Simulation summary

crystal, symmetry, case, functional, atomic volume [Å3/atom], experiment
rhombohedral FeF3, -, +1.5% equibiaxial strain in (0001), DFT-PBE, 14.7, unstrained FeF3 (R-3c): volume 12.98 Å³/atom (diffraction)
ordered In0.75Ga0.25As, P-43m, uniaxially strained by +1.6% along [111], PBE+D3, 27.6, -
GeSi5C6, P3m1, -, DFT-r2SCAN, 10.6, -
TiRu2PbO6, R3, -, DFT-PBEsol, 11.5, -
HgLi3, Fm-3m, +1.6% equibiaxial strain in (110), MACE-MPA-0 (machine-learned potential), 18.1, unstrained HgLi3 (Fm-3m): volume 17.65 Å³/atom (diffraction)
Ruddlesden-Popper SnSr2O4, I4/mmm, -, PET-OMat-S (machine-learned potential), 15.4, -
Ni2CoSi6, Immm, uniaxially strained by +2% along [100], GFN1-xTB (tight binding), 14.5, -
ε-NbN, P6_3/mmc, P63/mmc before relaxation, DFT-PBE, 10.9, NbN (Fm-3m): volume 10.52 Å³/atom (diffraction)
Nb2Ti3C2N3, R3m, +2.25% equibiaxial strain in (0001), SCAN, 10.6, -
ordered Ge0.5Sn0.5O2, C2, -, SevenNet-0 (machine-learned potential), 19.4, -
epsilon-InSe, -, -, PBE+D3, 30.0, -
AlMnSc2O6, P4/mmm, -, PET-OMat-S (machine-learned potential), 10.3, -
AlGa3InN5, Cm, uniaxially strained by +2% along [100], SevenNet-l3i5+D3(BJ) (machine-learned potential), 12.2, -
SbVC2, P63mc, -, DFT (LDA), 13.5, -
Ba2YTaO6, P4/mmm, +1% uniaxial strain along [110], CHGNet 0.3.0 (machine-learned potential), 15.8, -
CaMn2Sb2, P-3m1, at 6 GPa, PET-OMat-S (machine-learned potential), 21.6, -
cubic RuBaO3, -, -, SevenNet-0 (machine-learned potential), 13.5, RuBaO3 (R-3m): volume 13.78 Å³/atom (diffraction)
TiWSSe3, P3m1, +3% equibiaxial strain in (0001), GFN1-xTB (tight binding), 19.1, -
ordered W0.5Mo0.5S2, C2/m, under 1.5 GPa pressure, PBE+D3(BJ), 16.9, -
Sn2Pb5Si, P3m1, -, DFT (LDA), 35.9, -
MgCu2HfO4, P-6m2, -, PET-OMat-S (machine-learned potential), 12.3, -
ordered W0.5Mo0.5O3, P2_1/m, under 12 GPa pressure, DFT (LDA), 12.8, -
ordered W0.5Mo0.5, Cmme, -, SevenNet-0 (machine-learned potential), 16.1, -
Si3CGe2, Imm2, -, DFT-PBEsol, 16.9, -